{"compound": "Ga4CdAs4Se", "space_group": "R3m, rhombohedral", "system": "uniaxially strained by +1% along [11-20]", "method": "HSE06", "calculated band-gap energy [eV]": 1.1}
{"compound": "BiTe", "space_group": "P4/mmm, tetragonal", "method": "PBEsol", "DOS within ~0.4 eV of EF [states/eV per atom]": 0.482, "energy difference ΔE vs. the rock salt (B1) structure [meV per atom]": 0.89}
{"compound": "NbIrCo2", "space_group": "Amm2", "system": "+1% uniaxial strain along [010]", "method": "r2SCAN", "lattice constant a [Å]": 4.218, "cell length b [Å]": 5.399, "unit-cell parameter c [Å]": 9.135, "D_calc [g/cm^3]": 12.87, "avg. NN distance rNN [Å]": 2.556, "shortest center-to-vertex distance in the Co coordination polyhedron [Å]": 2.531}
{"compound": "Co3NbTi2", "space_group": "Amm2, orthorhombic", "method": "PET-OMat-S (machine-learned potential)", "ΔEf [eV per atom]": 0.1}
{"compound": "TiMnO4", "space_group": "P21/c", "system": "+1% biaxial strain in the (001) plane", "method": "r2SCAN", "calculated minimum direct energy gap [eV]": 1.047}
{"compound": "AlGaInScAs4", "space_group": "Pm, monoclinic", "system": "pressure: 1 GPa", "method": "PBE0", "calculated minimum direct energy gap [eV]": 2.101}
{"compound": "Cs2TlCl5", "space_group": "I4mm", "method": "HSE06", "volume [A^3/atom]": 39, "measured": "Cs2TlCl5 (Pnma): volume 32.49 Å³/atom (diffraction)"}
{"compound": "TiCs2Br4I2", "space_group": "Immm, orthorhombic", "method": "HSE06", "calculated band-gap energy [eV]": 2.3, "measured": "TiCs2Br4I2 (alloy, Fm-3m): optical gap 1.13 eV (indirect optical onset)"}
{"compound": "Ga4In3P6As", "space_group": "Cm, monoclinic", "method": "PBEsol", "calculated band-gap energy [eV]": 0.9}
{"compound": "C15 V2Ta", "method": "MS-B86bl", "ΔEf [eV per atom]": -0.1}
{"compound": "Sc6TeSe", "space_group": "Amm2, orthorhombic", "method": "r2SCAN", "lattice constant a [Å]": 8.751, "cell length b [Å]": 3.685, "unit-cell parameter c [Å]": 11.16, "D_calc [g/cm^3]": 4.395, "avg. NN distance rNN [Å]": 2.845, "shortest center-to-vertex distance in the Sc coordination polyhedron [Å]": 2.776}
{"compound": "BaCa3Rh6Cu2", "space_group": "R3m", "system": "-1.2% uniaxial strain along [0001]", "method": "MACE-MPA-0 (machine-learned potential)", "energy relative to the unstrained structure [meV per atom]": 1.056, "uniaxial normal stress (compression negative) [GPa]": -1.523}
{"compound": "SiO2", "space_group": "Ama2, orthorhombic", "method": "PBEsol", "electron effective mass m* [m₀]": 0.56, "measured": "SiO2 (amorphous): electron mass 0.5 m_e (film, tunnelling effective mass, thermally grown thin oxide, Fowler-Nordheim tunnelling)"}
{"compound": "Ni2Ag3Cu2", "space_group": "C2/m", "method": "PBEsol", "DOS within ~0.2 eV of EF [states/eV per atom]": 0.508}
{"compound": "Sn3Gd", "space_group": "P4/mmm, tetragonal", "method": "HSE06", "magnetization M [μB per atom]": 0.0}
{"compound": "KLiTlAs", "space_group": "R3m", "method": "r2SCAN", "lattice constant a [Å]": 4.394, "unit-cell parameter c [Å]": 20.29, "D_calc [g/cm^3]": 4.777, "avg. NN distance rNN [Å]": 2.891}
{"compound": "rutile WO2", "space_group": "P42/mnm, tetragonal", "method": "TM", "remark": "doubtful: it includes the strain energy of another functional's geometry", "energy difference ΔE with respect to the R3m phase [meV per atom]": 90.62}
{"compound": "wolframite-type TaScO4", "system": "uniaxially strained by -1.2% along [010]", "method": "HSE06", "volume [A^3/atom]": 12}
{"compound": "RbBrI6", "space_group": "R-3m, rhombohedral", "method": "DD-RSH-CAM", "calculated minimum direct energy gap [eV]": 2.432}
{"compound": "AuCl3", "space_group": "P21/c, monoclinic", "system": "pressure: 8 GPa", "method": "evGW0@PBEsol", "calculated minimum direct energy gap [eV]": 2.648}
{"compound": "Ni3Co3MoTa", "space_group": "Amm2, orthorhombic", "method": "r2SCAN", "DOS within ~0.2 eV of EF [states/eV per atom]": 0.634, "VRH shear modulus G [GPa]": 118.7, "Hill-averaged Young's modulus [GPa]": 310.1, "Hill-averaged Poisson ratio": 0.306, "polycrystalline P-wave velocity [km/s]": 6.130, "aggregate shear-wave velocity VS [km/s]": 3.239}
{"compound": "NbGaO4", "space_group": "C2/m, monoclinic", "system": "+4.5% equibiaxial strain in (001)", "method": "HSE06", "calculated minimum direct energy gap [eV]": 5.098}
{"compound": "Pt4MoSe10", "space_group": "C2/m, monoclinic", "method": "rev-vdW-DF2", "ΔEf [eV per atom]": -0.3}
{"compound": "IrUSb", "space_group": "F-43m, cubic", "method": "HSE06", "ΔEf [eV per atom]": -0.8}
{"compound": "TiCoNi2Al4", "space_group": "P4/mmm", "method": "PET-OMat-S (machine-learned potential)", "C44 [GPa]": 107.9, "Hill-averaged Poisson ratio": 0.282, "polycrystalline P-wave velocity [km/s]": 6.703, "aggregate shear-wave velocity VS [km/s]": 3.692, "elastic-constant Debye temperature TD [K]": 520.6}
{"compound": "gamma-ZrH", "method": "r2SCAN", "remark": "without LO-TO splitting", "highest phonon wavenumber at q = 0 (without LO–TO splitting) [cm^-1]": 1320}
{"compound": "GaIrCaSrO6", "space_group": "Cm, monoclinic", "system": "uniaxially strained by +2% along [001]", "method": "HSE06", "magnetization M [μB per atom]": 0.2}
{"compound": "CoZrHf2", "space_group": "Cmc21, orthorhombic", "method": "PET-MAD-S 1.6 (machine-learned potential)", "volume [A^3/atom]": 19}
{"compound": "Hg4ZnSe2Te3", "space_group": "I-4m2, tetragonal", "system": "-0.5% equibiaxial strain in (001)", "method": "r2SCAN", "lattice constant a [Å]": 4.455, "unit-cell parameter c [Å]": 31.89, "D_calc [g/cm^3]": 7.392, "avg. NN distance rNN [Å]": 2.701, "shortest center-to-vertex distance in the Se coordination polyhedron [Å]": 2.700, "longest Se–X distance (X = first-shell neighbor) [Å]": 2.702}
{"compound": "Ge2SeTe", "space_group": "Pmn21", "system": "+2.4% biaxial strain in the (010) plane, other dimensions held", "method": "GLLB-SC", "remark": "doubtful", "electron effective mass m* [m₀]": 0.27}
{"compound": "GaMn6Ge", "space_group": "P4/mmm, tetragonal", "system": "-1% equibiaxial strain in (100)", "method": "HSEsol", "remark": "doubtful", "energy relative to the unstrained structure [meV per atom]": 1.323, "avg. in-plane stress (+ = tension) [GPa]": -1.478}
{"compound": "Mg2AgF5", "space_group": "Cmcm", "method": "PBEsol", "remark": "without LO-TO splitting", "highest phonon wavenumber at q = 0 (without LO–TO splitting) [cm^-1]": 514}